Computed values

With HSE, we obtain for Hg4Mg2S2Te3Se (space group P1, no. 1) an enthalpy of formation of -0.58 eV atom⁻¹.
Calculations on GeO2 (010) (space group Cc, no. 9) (thickness t = 8.9 Å) with GGA-PBEsol (remark: doubtful: the cell isn't fully relaxed) yield an electron affinity χ of 5.16 eV.
Calculations on neutral Mo_W in MoWCr2C4 (space group Pmm2, no. 25) (32-atom supercell, elemental reference states) with SevenNet-0 (machine-learned potential) yield an E_form of -0.02 eV.
Calculations on TlAuTi (space group F-43m, no. 216) with HISS yield a longitudinal wave velocity of the polycrystalline aggregate of 3.807 km s⁻¹, a vt (polycrystal) of 1.783 km s⁻¹ and a Debye temperature (elastic) of 216.7 K.
With r²SCAN, we obtain for GaIn2Zr (space group P4/mmm, no. 123) a DOS near EF (about ±0.4 eV) of 0.406 states/eV per atom.
Calculations on SnCu2Te3 (space group Cm, no. 8) with r²SCAN yield a volume of 28.7 Å³ per atom.
Calculations on neutral V_Mg in ZrMg2O4 (space group Fd-3m, no. 227) (28-atom supercell, elemental reference states) with MACE-MPA-0 (machine-learned potential) yield an E_form of 7.80 eV.
With HSE12s, we obtain for RhIrBaB2 (100) (space group I-4m2, no. 119) (thickness t = 7.8 Å) (remark: doubtful: it includes the strain energy of another functional's geometry) a surface energy per unit area of 1.56 J/m2.
With r²SCAN, we obtain for Al8RuOs2Fe (space group Pm, no. 6) a volume of 13.8 Å³ per atom.
With DFT-LDA, we obtain for AuAgSrSiTe3Se (space group P1, no. 1) (remark: doubtful: it includes the strain energy of another functional's geometry) an alloy formation enthalpy from the P1 parent compounds SrAg2SiTe3Se and SrAu2SiTe3Se of -8.421 meV per atom.
Experimentally, undoped Bi2MgO6 (trirutile, P42/mnm) has a band gap of 1.66 eV (powder, UV-Vis diffuse reflectance). With HSE, we obtain for Co_Mg in trirutile-type Bi2MgO6 (substituted fraction x = 1/4) (remark: doubtful: the moment doesn't fit the electron count, so bands are partly filled on this k-mesh) a calculated largest energy gap near the Fermi level of 0.617 eV, a calculated occupied-unoccupied gap of 0.000 eV, a net spin magnetisation per cell of 3.25 μ_B and a largest atomic spin magnetic moment of 2.868 μ_B.
With r²SCAN, we obtain for Ga2SbBi (space group I-42d) a volume of 30.4 Å³ per atom.
With WC, we obtain for In2Co (space group Fddd, no. 70) a DOS near EF (about ±0.4 eV) of 0.936 states/eV per atom.
Calculations on neutral Pt_Al in Al3Pt2La (space group P6/mmm, no. 191) (36-atom supercell, elemental reference states) with HSE (remark: doubtful: it includes the strain energy of another functional's geometry) yield an E_form of -0.44 eV.
With r²SCAN, we obtain for Au2Pd6Pt (001) (space group C2/m, no. 12) (thickness t = 15.8 Å) an E_vac − EF of 5.15 eV.
Calculations on RhMnZr2 (110) (space group P4/mmm, no. 123) (thickness t = 6.8 Å) with HISS (remark: doubtful: it includes the strain energy of another functional's geometry) yield a surface energy per unit area of 1.30 J/m2.